DFT results

SrPtWO6 [P312] was studied in PET-OMat-S (machine-learned potential), where its shear modulus (Hill average) equals 37.33 GPa, its Young's modulus (Hill average) equals 98.83 GPa, its elastic constant C11 equals 179.3 GPa, its elastic constant C12 equals 89.21 GPa, its elastic constant C13 equals 62.96 GPa and its elastic constant C33 equals 101.7 GPa. GaAuBi2 [R3m] (at 1.5 GPa) was studied in r2SCAN+D4, where its volume equals 30.7 Å³ per atom. MnIrCoGe [F-43m] (at 3 GPa) was studied in SCAN, where its net magnetic moment equals 1.25 μB per atom. Within PBEsol, AuIrS2 [R-3m] (uniaxially strained by -2% along [0001]) is found to have a volume of 18.8 Å³ per atom. SiC2N4 [Pn-3m] (at 4 GPa) was studied in r2SCAN+D4, where its volume equals 20.2 Å³ per atom. In4P3Sb [R3m] (on the lattice of In4As3Sb) was studied in GFN1-xTB (tight binding), where its lowest optical phonon at the zone centre (negative if imaginary) equals 18.75 cm⁻¹. Within PBEsol, NbMo2CN2 [Amm2] is found to have a resistivity at 300 K of 14.3 μΩ cm. Ga7P3As2Sb2 [R3m] was studied in r2SCAN0+SOC, where its volume equals 23.0 Å³ per atom. When unstrained TiSe2 (1T, normal state (1x1x1), P-3m1) is measured, the band gap is 0.08 eV (300 K, ARPES). 1T-TiSe2 [P-3m1] (+2.4% uniaxial strain along [11-20]) was studied in r2SCAN+D3(BJ), where its calculated band gap equals 0.00 eV. Within r2SCAN+rVV10, Ga2Se2Te [R-3m] (using the Sb2Se2Te cell parameters) is found to have a density of states within about 0.2 eV of the Fermi level of 0.520 states/eV per atom. SrTiF5 [C2/c] (at 3 GPa) was studied in r2SCANh, where its largest spin moment on one atom equals 0.756 μB. Within HSE06, CsRbSe [P42/mmc] is found to have a calculated band gap of 2.46 eV. Within Stillinger-Weber (force field), Cd2HgZnS4 [R3m] (uniaxially strained by +1% along [1-100]) is found to have a volume of 23.6 Å³ per atom. Within PBEsol, Al5PAs3Sb [R3m] is found to have a transverse speed of sound in a polycrystal of 3.227 km/s and an elastic Debye temperature of 373.2 K. Mg3CdTe4 [P-43m] was studied in PBEsol, where its static dielectric constant equals 8.7. PdPt2Bi2 [R-3m] (biaxially strained by +2% in the (0001) plane, cell otherwise fixed) was studied in HSE06, where its density of states within about 0.2 eV of the Fermi level equals 0.350 states/eV per atom, its energy relative to the unstrained cell equals 12.94 meV/atom and its mean in-plane stress, positive in tension equals 4.683 GPa.